First-principles data

| formula | space group | system | theory | volume [Å³/atom] | lab value |
|---|---|---|---|---|---|
| Al2As4BGa | Pm, monoclinic | - | optPBE-vdW | 21.2 | - |
| Cu2SSiTe2 | Cm, monoclinic | - | DFT-r2SCAN | 22.8 | - |
| BrClGeY2 | C2/m, monoclinic | - | DFT (LDA) | 25.6 | - |
| CdGa2O6Sn | P-3m1, trigonal | - | r2SCAN+D3(BJ) | 12.0 | - |
| HfHgTe2 | R-3m, rhombohedral | - | DFT-PBEsol | 33.6 | - |
| ordered Mg0.5Cd0.25Zn0.25O | R-3m, rhombohedral | - | DFT-PBEsol | 10.3 | - |
| As4CoNiW2 | P-3m1, trigonal | - | DFT (LDA) | 14.5 | - |
| SrP2O6 | P-31m | - | DFT-PBEsol | 10.8 | SrP2O6 (P21/c): volume = 13.76 Å³/atom (diffraction) |
| H4I3NSn | R3, rhombohedral | - | DFT-r2SCAN | 28.2 | - |
| ScAlN2 | I41/amd | -3% biaxial strain in the (110) plane | DFT-HSE06 | 9.5 | - |
| B3P2Sb | P3m1, trigonal | +0.5% biaxial strain in the (0001) plane | DFT-HSE06 | 13.7 | - |
| CrTa5 | C2/m, monoclinic | - | r2SCAN+rVV10 | 16.8 | - |
| Ba2MgF6 | I4/mmm | - | PBEsol+D3 | 14.5 | - |
| Ag4ScTi3 | I4mm, tetragonal | - | DFT-r2SCAN | 17.6 | - |
| SnPbScI7 | Cm | - | DFT-r2SCAN | 40.8 | - |
| CoCuNiSn2 | P3m1, trigonal | +2% biaxial strain in the (11-20) plane | DFT-PBEsol | 15.7 | - |